Calculated properties

paralaurionite (lead hydroxychloride) by r²SCAN+rVV10 => density 6.25 g/cm³, energy above competing phases -36 meV/atom, cohesive energy 3.73 eV/atom; vs measured: density 6.15 g/cm³ (paralaurionite, single crystal)
Co<sub>3</sub>ZnH [No. 123] by DFT (PBEsol) => net moment 0.00 μB/atom
α-potassium bifluoride by r2SCAN meta-GGA => energy of formation -2.43 eV/atom; vs measured: formation enthalpy -221.72 kcal/mol, or -2.4037 eV/atom (α, 298 K)
Rh<sub>3</sub>Be<sub>4</sub> [No. 139] by r2SCAN meta-GGA => energy of formation -0.59 eV/atom
U<sub>2</sub>Pt<sub>3</sub>Si [No. 194] by DFT (PBE) => net moment 0.71 μB/atom
CaO<sub>4</sub>H<sub>4</sub>(O<sub>2</sub>) [No. 2] by r2SCAN meta-GGA => density 2.29 g/cm³, energy above competing phases 279 meV/atom, cohesive energy 3.52 eV/atom; vs measured: CaO4H4(O2) (α, monoclinic): density 2.553 g/cm³ (X-ray density)
niobium tetrabromide [No. 98], spin-paired calculation by r²SCAN+rVV10 => volume 28.3 Å³/atom; vs measured: NbBr4 (C2/m): volume 28.93 Å³/atom (298 K, diffraction)
MnCrSBr<sub>2</sub> [No. 8] by r²SCAN+rVV10 => net moment 0.00 μB/atom
lead metasilicate [No. 33] by r2SCAN meta-GGA => energy of formation -2.35 eV/atom; vs measured: PbSiO3 (alamosite, P2/c): formation enthalpy -1144.9 kJ/mol, or -2.3732 eV/atom (298.15 K)
half-Heusler ThPtSn by r2SCAN meta-GGA => energy of formation -1.18 eV/atom
Mn2PdGe [P4/mmm] by r2SCAN meta-GGA => largest atomic moment 3.91 μB, magnetisation 0.00 T, size of the spin polarisation at Fermi level 0.0 %, lead of parallel spins over the best other order -34 meV per magnetic atom
TaPtSi [No. 62] by DFT (PBE) => net moment 0.00 μB/atom
BaSn<sub>2</sub>Br<sub>6</sub> [No. 162] by HSEsol => calculated least direct gap 3.27 eV, calculated band gap with spin-orbit coupling 3.19 eV, density 4.19 g/cm³, energy above competing phases 57 meV/atom
Cs<sub>2</sub>MgI<sub>2</sub>Br<sub>2</sub> [No. 139] by r²SCAN+rVV10 => density 4.26 g/cm³, energy above competing phases 7 meV/atom, cohesive energy 3.09 eV/atom
U<sub>2</sub>Hf [No. 191], spin-paired calculation by r2SCAN meta-GGA => bulk modulus 118 GPa
PbFCl-type strontium fluorobromide by HSE06 hybrid DFT => calculated band gap 6.47 eV
AuV<sub>2</sub>S<sub>4</sub> [No. 44] by r2SCAN meta-GGA => bulk modulus 59 GPa
U<sub>2</sub>PN [No. 194] by r²SCAN+rVV10 => net moment 0.00 μB/atom
Li2EuIn2Ge2 [R-3m] by r²SCAN+rVV10 => bulk modulus 49 GPa
KNaCr<sub>2</sub>F<sub>6</sub> [No. 4] by DFT (PBE) => energy of formation -2.44 eV/atom
B2 MgPd by DFT (PBE) => density 6.70 g/cm³, energy above competing phases -130 meV/atom, cohesive energy 3.33 eV/atom, states at Fermi level 0.43 per eV per atom
MnPSe3 [R-3] by r²SCAN+rVV10 => density 4.57 g/cm³, energy above competing phases -61 meV/atom, cohesive energy 3.52 eV/atom
Rb4CO2(C2O4)2 [P2/m] by r2SCAN meta-GGA => energy of formation -1.60 eV/atom
LiI [P63/mmc] by r2SCAN meta-GGA => net moment 0.00 μB/atom
AgScSe<sub>2</sub> [No. 186] by r²SCAN+rVV10 => density 5.51 g/cm³, energy above competing phases 23 meV/atom, cohesive energy 4.46 eV/atom; vs measured: AgScSe2 (orthorhombic, AgErSe2 type, P212121): density 5.33 g/cm³ (X-ray density)
Bi<sub>8</sub>B<sub>27</sub>O<sub>36</sub>F<sub>9</sub> [No. 1] by r²SCAN+rVV10 => calculated least direct gap 0.43 eV
magnesium nitride chloride [No. 122] by r2SCAN meta-GGA => energy of formation -1.28 eV/atom
TiRh2Al2 [P4/mmm] by r2SCAN meta-GGA => largest atomic moment 0.55 μB, magnetisation 0.00 T, size of the spin polarisation at Fermi level 0.0 %, lead of parallel spins over the best other order -7.3 meV per magnetic atom
Na2MnTcO4 [P2/m], double counting: following, kelvin: 600 by PBEsol+DMFT at 600 K => magnetic ions' share of the states at the poorer edge of that gap 64 %
DyCuAs<sub>2</sub> [No. 129] by DFT (PBE) => energy of formation -0.82 eV/atom
AgWF8 [#129] by r²SCAN+U => volume 22.4 Å³/atom
CsKCl<sub>2</sub> [No. 166] by DFT (PBE) => volume 38.1 Å³/atom